| crystal | space group | case | theory | remark | result | lab value |
|---|---|---|---|---|---|---|
| Ti3Pd5 | P4/mmm, #123 | (110) biaxial strain, ε = -0.8% | DFT-r2SCAN | - | DOS within ~0.2 eV of EF 0.602 states/eV per atom; total energy per atom referenced to zero strain 1.994 meV atom⁻¹; mean in-plane stress (negative in compression) -2.709 GPa | - |
| NaInGeF6 | P312, #149 | constrained to the NaInSnF6 lattice | DFT-HSE06 | - | calculated smallest direct gap 5.194 eV | - |
| Nb5Pd | Cmmm | +2% biaxial strain in the (010) plane | optPBE-vdW | - | volume 18 Å³/atom | - |
| CsNaLiF3 | I4mm, #107 | - | RPA@r2SCAN | doubtful: the cell and its end members may not have kept one structure | mixing energy relative to CsNa2F3 and CsLi2F3 in the Immm structure 13.38 meV atom⁻¹ | - |
| RhPt2 | Immm, #71 | - | PBEsol+DMFT | - | calculated bandgap energy 0.0 eV | - |
| alpha-Ta2C | P-3m1 | +1.6% biaxial strain in the (11-20) plane, other dimensions held | SCAN+rVV10 | doubtful | mean Fermi speed 4.289 10⁵ m/s | - |
| CaAg4Au | R3m, #160 | - | DFT-HSE06 | - | ΔHf -0.2 eV per atom | - |
| LiFeF4 | Cmmm | +0.8% uniaxial strain along [100] | DFT-r2SCAN | - | volume 11 Å³/atom | - |
| Rb2AuCuSe2 | C2/m | -2% uniaxial strain along [001] | DFT-PBEsol | without LO-TO splitting | highest phonon wavenumber at q = 0 (without LO–TO splitting) 319 cm^-1 | - |
| Nowotny–Juza lithium zinc phosphide | - | - | DFT-PBEsol | - | volume 15 Å³/atom | volume 16.08 Å³/atom (diffraction) |
| Cd4SSe2Te | I-42m, #121 | constrained to the Hg4SSe2Te lattice | DFT-PBEsol | - | calculated bandgap energy 0.5 eV | - |
| Hf2ZrGa3Al6 | Fmmm | at 4 GPa | DFT-PBEsol | - | DOS within ~0.4 eV of EF 0.307 states/eV per atom | - |
| Ge7Si9 | R3m, #160 | - | DFT-HSE06 | - | calculated bandgap energy 0.9 eV | - |
| GaB2N2Sb | P3m1, #156 | - | r2SCAN+rVV10 | - | volume 13 Å³/atom | - |
| Al2CS | P-4m2, #115 | - | DFT-PBEsol | without LO-TO splitting | highest phonon wavenumber at q = 0 (without LO–TO splitting) 713 cm^-1 | - |
| MgCd3Zn2Se6 | P3m1, #156 | (11-20) biaxial strain, ε = +2.4% | DFT-PBEsol | - | total energy per atom referenced to zero strain 7.766 meV atom⁻¹; mean in-plane stress (negative in compression) 2.026 GPa | - |
| PtNi | R-3m, #166 | - | PBEsol+SOC | - | magnetic moment 0.5 μB/atom | PtNi (disordered, Fm-3m): saturation moment per atom 0.25 μB (disordered, vibrating sample magnetometer) |
| SrSnO3 (strontium tin oxide) | Cmcm, #63 | - | WC | doubtful: it includes the strain energy of another functional's geometry | ΔHf -2.3 eV per atom | - |
| NbCoNiAl | F-43m | at 3 GPa | optB86b-vdW | - | magnetic moment 0.2 μB/atom | - |
| AgLaF4 | P4/mmm, #123 | - | PBEsol+D3(BJ) | - | effective mass of electrons 0.52 m₀ | - |
| CaYAg2Ge2 | P-3m1, #164 | - | DFT-r2SCAN | - | volume 22 Å³/atom | - |
| K2CaPbO4 | P2/m, #10 | - | SevenNet-l3i5 (machine-learned potential) | without LO-TO splitting | highest phonon wavenumber at q = 0 (without LO–TO splitting) 460 cm^-1 | - |
| WTa3 | Cmmm | - | DFT-r2SCAN | - | theoretical density 17.33 g cm⁻³; mean nearest-neighbor separation 2.776 Å; lattice parameter a 3.243 Å; unit cell dimension b 4.671 Å; length of lattice vector c 9.197 Å; ⟨d⟩ from the Ta site to its 8 NNs 2.838 Å | - |
| Y2C3N6 | C2/m, #12 | -4.5% biaxial strain parallel to (001), zero out-of-plane strain | DFT-PBEsol | - | lowest zone-centre optic mode frequency (negative when imaginary) 116.6 cm^-1 | - |